Computed values

Q: What does OFR2 give for FeNi7B4 (space group Cmm2, no. 35)?
A: The volume is 8.6 Å³ per atom.

Task: estimate the PBEsol result for ordered Hf0.75Zr0.25O2 (space group R-3m, no. 166) (at a pressure of 15 GPa).
Answer: volume 10.1 Å³ per atom

Q: What does AM05 give for VTi5ZrN7 (space group R3m, no. 160) (remark: doubtful: it includes the strain energy of another functional's geometry)?
A: The formation energy is -1.71 eV per atom.

Task: estimate the r2SCAN result for Cr3Sn (space group Pm-3n, no. 223) (cell parameters taken from Mo3Sn).
Answer: net magnetic moment 2.49 μB per atom

Q: What does MACE-MPA-0 (machine-learned potential) give for ordered Cd0.75Mg0.25S0.5Se0.5 (space group Cmmm, no. 65)?
A: The volume is 21.7 Å³ per atom.

Task: estimate the r2SCAN result for CaMgSb (space group I4/mmm, no. 139) (-1% uniaxial deformation along [001]).
Answer: density of states within about 0.2 eV of the Fermi level 0.207 states/eV per atom, energy relative to the unstrained cell 0.840 meV/atom and uniaxial stress, positive in tension -0.972 GPa

Q: What does PBEsol give for Pu4BiPb3 (space group Pm-3m, no. 221) (remark: not the ground state)?
A: The calculated band gap is 0.00 eV.

Q: What does vdW-DF2 give for Cs2PdF3Br (space group Amm2) (remark: doubtful: it relaxed to a cell whose proportions differ from the given one's by over 8%)?
A: The hole mass (harmonic mean over directions) is 3.171 m_e.

Q: What does r2SCAN give for CsBrCl6 (space group C2/m, no. 12)?
A: The hole mass (harmonic mean over directions) is 1.185 m_e.

Task: estimate the LAK result for nickel monosilicide (NiSi) (space group Pmmn, no. 59) (under +3.6% shear between [100] and [001]).
Answer: density of states within about 0.2 eV of the Fermi level 0.257 states/eV per atom and mean Fermi velocity 6.076 10⁵ m/s

Q: What does HSE06 give for BaCaSn2O6 (space group R32)?
A: The calculated smallest direct gap is 3.438 eV.

Q: What does HSE06+D3 give for fcc Ar (space group Fm-3m) (at 1.5 GPa)?
A: The calculated band gap is 10.52 eV.
In the lab, Ar (Fm-3m) at ambient pressure shows a band gap of 14.15 eV.

Q: What does PET-OMat-S (machine-learned potential) give for CrPt5 (space group Cmmm, no. 65)?
A: The formation energy is -0.19 eV per atom.

Q: What does rigid-ion Morse (force field) give for BaZn2O3 (space group Immm) (remark: doubtful: it relaxed to a cell whose proportions differ from the given one's by over 8%)?
A: The shear modulus (Hill average) is 49.66 GPa, the Young's modulus (Hill average) is 131.1 GPa, the Poisson's ratio (Hill average) is 0.320, the longitudinal speed of sound in a polycrystal is 5.260 km/s, the transverse speed of sound in a polycrystal is 2.704 km/s and the elastic Debye temperature is 384.6 K.

Task: estimate the MACE-MPA-0 (machine-learned potential) result for ZnCoCr3AlSe8 (space group R3m, no. 160) (remark: not the ground state).
Answer: lowest optical phonon at the zone centre (negative if imaginary) 80.38 cm⁻¹

Q: What does TPSSh give for CO2 (space group Pnma)?
A: The calculated band gap is 8.04 eV.

Q: What does r2SCAN give for fergusonite LaNbO4 (space group C2/c) (+1.5% shear strain between [100] and [010]) (remark: doubtful)?
A: The hole mass (harmonic mean over directions) is 1.853 m_e.

Task: estimate the PBEsol result for FeMg6Ge2 (space group P-62m, no. 189).
Answer: density 3.488 g/cm³, mean distance to the nearest neighbour 2.767 Å, lattice constant a 7.782 Å, lattice constant c 3.149 Å and mean distance from the Mg site to its first shell of neighbours 2.932 Å

Task: estimate the r2SCAN result for Sc8Fe3RuPd4 (space group I4/mmm, no. 139) (+0.5% uniaxial deformation along [001]).
Answer: density of states within about 0.4 eV of the Fermi level 0.331 states/eV per atom, energy relative to the unstrained cell 0.176 meV/atom and uniaxial stress, positive in tension 0.901 GPa

Task: estimate the r2SCAN-L result for Pt2Ni3Pb4 (space group P3m1, no. 156).
Answer: volume 19.5 Å³ per atom

Task: estimate the PBEsol result for ordered SrTe0.75S0.25 (space group Pm-3m, no. 221) (+2% uniaxial deformation along [001]).
Answer: volume 34.6 Å³ per atom

Q: What does r2SCAN give for NbPdNO (space group P4/nmm)?
A: The volume is 10.8 Å³ per atom.

Q: What does SevenNet-0 (machine-learned potential) give for NiFeSb2O8 (space group Cmmm, no. 65)?
A: The bulk modulus is 131 GPa.

Task: estimate the HSEsol result for Zr2Ni12Si7 (space group P-3, no. 147) (-1.2% (11-20) biaxial strain).
Answer: density of states within about 0.4 eV of the Fermi level 0.356 states/eV per atom